Formula  Symmetry  System  Method  Remark  Result  expt.
tetragonal CaBeO2  No. 122  -  r2SCAN  -  ΔH_f -2.9 eV atom⁻¹  -
γ-Ca2GeO4  -  -  r2SCAN  -  self-trapped hole level depth 2.05 eV; self-trapping energy of the hole polaron 0.78 eV  -
cubic Y3MgN  No. 221  -  HSE06  -  theoretical band gap 0.0 eV  -
L21 ThAu2In (110) surface  -  -  r2SCAN+rVV10  -  WF 4.0 eV  -
hexagonal LaMn6Sn6 (10-10) surface  No. 191  -  RPBE  -  H adsorption energy (RPBE) -0.36 eV; N adsorption energy (RPBE) -0.26 eV; RPBE adsorption energy difference E_ads(H) − E_ads(N) -0.095 eV  -
Gd3NSe3  Pnma  -  r2SCAN  -  modulus of rigidity (G) 31 GPa; tensile modulus 81 GPa  -
rhombohedral Co3InSnS2 (0001) surface  No. 166  no spin  r2SCAN+rVV10  -  surface formation energy 1.2 J/m^2  -
orthorhombic Cs2ZnBr4  No. 62  -  r2SCAN+rVV10  -  crystallographic density D_x 4.20 g/cm³; decomposition energy ΔE_d (compound minus competing phases) -18 meV per atom; cohesive energy 2.99 eV atom⁻¹  -
orthorhombic MoPt2Si3  No. 26  -  r2SCAN  -  average volume per atom 15 A^3/atom  volume = 14.57 Å³/atom (293 K, diffraction)
LaAu2  Imma  (010) surface  PBEsol  -  surface formation energy 1.1 J/m^2  -
tetragonal TiAu4 (231) surface  No. 87  -  r2SCAN  -  WF 4.9 eV  -
monoclinic Mg8In7RuF40 (010) surface  No. 5  -  r2SCAN  -  surface formation energy 0.5 J/m^2  -
monoclinic Ag2HgGeSeS3  No. 8  Cd_Ag center  a hydrogen-like model (on r2SCAN's band mass)  a hydrogen-like estimate  donor ionization energy ΔE_D from the conduction band edge 0.01 eV; distance of the deepest charge transition level from the closer band edge 0.01 eV  -
tetragonal NeW54  No. 115  no spin  r2SCAN  -  ΔH_f 0.2 eV atom⁻¹  -
Ag2InGaO4  P-3m1  -  DD-r2SCANH with spin-orbit coupling  -  theoretical band gap 2.3 eV  -
FeSi-type CrSi  -  -  PBEsol  -  average volume per atom 12 A^3/atom  volume = 12.33 Å³/atom (diffraction)
cubic Mg3NF3  No. 221  gap: HSE06, wavelength: 589, thickness: 500  r2SCAN with independent particles and HSE06's gap  -  spread of the absorption onset energy E_onset between polarisations 0.00 eV; absorption coefficient at 589 nm 0.00 per μm; photovoltaic efficiency limit for an absorber thickness of 500 nm 0.0 %; independent-particle electronic dielectric constant 2.55; ν_d 51.6  -
monoclinic Cd2Mn3O8  No. 12  -  r2SCAN  -  ΔH_f -1.8 eV atom⁻¹  -
orthorhombic ScB3O6  No. 72  -  r2SCAN for the defects, against the other code's G0W0 band edges  -  p-type pinning energy E_pin(p) − E_VBM(G₀W₀) 2.04 eV; n-type pinning energy below the G0W0 conduction band minimum 1.56 eV  -
orthorhombic Zr3GaO (010) surface  No. 63  -  r2SCAN  -  surface formation energy 1.6 J/m^2  -
rhombohedral InSnTe  No. 166  -  r2SCAN+rVV10  -  crystallographic density D_x 5.58 g/cm³; decomposition energy ΔE_d (compound minus competing phases) 16 meV per atom; cohesive energy 3.15 eV atom⁻¹  -
triclinic Zr7O11N2  No. 1  Ti_Zr center  the study of a defect in HSE06 (in r2SCAN's lattice)  -  HSE06 donor ionization energy 2.53 eV; acceptor transition level of the defect above the valence band maximum (HSE06) 3.17 eV; deepest defect level from the nearest band edge (HSE06) 2.05 eV  -
AgCuIn2Sn2S8  Imm2  -  the study of doping limits (r2SCAN+rVV10, against HSE06's band edges)  -  CBM energy minus n-type Fermi-level pinning energy -0.16 eV; Fermi-level limit for hole doping, measured upward from the top of the valence band 0.71 eV  -
cubic NiPt(CN)6  No. 225  -  r2SCAN  -  elongation of the equilibrium crystal shape 1; ECS flatness 1; average surface energy of the equilibrium crystal shape 0.282 J/m^2; formation energy E_f of 5 nm NPs 0.376 eV atom⁻¹  -
monoclinic AgCdAlTe3  No. 8  -  r2SCAN+rVV10  -  ΔH_f -0.4 eV atom⁻¹  -
Zn3BeSe4  I-42m  (102) surface  r2SCAN  -  surface formation energy 0.4 J/m^2  -
CePt2Si2  P4/nmm  (100) surface  r2SCAN  -  surface formation energy 1.3 J/m^2  -
TlZnAsO4  P21  -  r2SCAN+U, scaled to measurement  -  Mn²⁺ luminescence energy from r2SCAN+U 2.24 eV  -
orthorhombic RbPt5Ge2 (001) surface  No. 71  -  r2SCAN  -  surface formation energy 0.8 J/m^2  -
Ag2In2Te3S  C2  -  HSE06 with spin-orbit coupling where it matters, at 300 K  -  HSE06 density-of-states hole mass m_dh 0.45 m_0  -
Hf2ZrNi4Si4  Immm  interstitial P  r2SCAN  -  excess volume of the cell with one added P atom over the pristine cell 18.0 Å3; change in total cell magnetisation on addition of one phosphorus atom 0.00 μB  -
hexagonal GeP  No. 194  -  HSE06  -  theoretical minimum direct energy gap 2.08 eV; theoretical fundamental gap including spin–orbit effects 0.88 eV  GeP (C2/m): band gap = 0.9 eV